DFT results

compound  symmetry  system  functional  remark  result  measured
K3OBr(100) surface  P4/mbm  14.5 Å thick layer  HSE06  -  mean nearest-neighbour (NN) spacing 2.713 Å; height difference between the highest and lowest nuclei in the film 13.62 Å; minimum distance between any two atoms 2.384 Å  -
Mg4YPt5  P4/mmm  (110) surface, 9.4 Å film  r²SCAN+SOC  -  near-Fermi-level density of states (DOS, window half-width ≈ 0.2 eV) 0.225 states/eV per atom  -
langasite-type Ba3Ga3Si2NbO14  -  hydrogen atom occupying an oxygen lattice site (HO) (site 1 of 3), 7.14% H doping  LDA  doubtful  total magnetic moment per cell 0.056 μ_B; maximum atom-resolved spin moment 0.042 μ_B  -
HfW3N2  P4mm  neutral tungsten vacancy (VW) (site 3 of 3), periodic cell with 24 atoms  BLYP  -  near-Fermi-level density of states (DOS, window half-width ≈ 0.4 eV) 0.480 states/eV per atom  -
Hf2WIrO8  Cmm2  -  LDA  -  near-Fermi-level density of states (DOS, window half-width ≈ 0.4 eV) 0.208 states/eV per atom  -
NaLi2Sb  Fm-3m  neutral lithium on the antimony site (LiSb), periodic cell with 32 atoms  optB86b-vdW  doubtful: the moment doesn't fit the electron count, so bands are partly filled on this k-mesh  calculated ε(lowest unoccupied) − ε(highest occupied) 0.000 eV  -
TiP2S6  R3  -  GLLB-SC  -  electron effective mass m* 1.87 m0  -
BaVS2O8  R-3  chromium atom occupying a vanadium lattice site (Cr_V), substitution level 1/4  HSE06  -  calculated ε(lowest unoccupied) − ε(highest occupied) 3.562 eV; total magnetic moment per cell 13 μ_B; maximum atom-resolved spin moment 3.424 μ_B  -
Co8Pt3(100) surface  C2/m  3.9 Å thick layer  MEAM (force field)  -  E_surf 2.44 J/m2  -
Hf3VTe8  R-3m  -  HSE06+D3(BJ)  -  calculated energy gap 0.00 eV  -
CsCl-type CoAl  -  -  MS-PBEl  -  near-Fermi-level density of states (DOS, window half-width ≈ 0.4 eV) 0.434 states/eV per atom  -
Ag2Cu7Al3  Imm2  -  LDA  -  near-Fermi-level density of states (DOS, window half-width ≈ 0.4 eV) 0.277 states/eV per atom  -
Ag2BiSbSe4(110) surface  Imma  8.6 Å thick layer  HSE06  -  mean nearest-neighbour (NN) spacing 2.713 Å; height difference between the highest and lowest nuclei in the film 5.827 Å; minimum distance between any two atoms 2.615 Å  -
ordered HgSe0.5Te0.5(100) surface  Pmn2_1  9.0 Å thick layer  HSE12  -  calculated lowest direct bandgap 1.537 eV  -
Ti4IrCu  P4/mmm  (110) surface, 4.2 Å film  r²SCAN  -  near-Fermi-level density of states (DOS, window half-width ≈ 0.2 eV) 1.398 states/eV per atom  -
scheelite-type BaMoO4  I41/a  -  DD-RSH-CAM  -  calculated largest energy gap near the Fermi level 7.335 eV; calculated ε(lowest unoccupied) − ε(highest occupied) 7.335 eV  optical gap 4.43 eV (at an unstated temperature, by optical absorption, on a single crystal)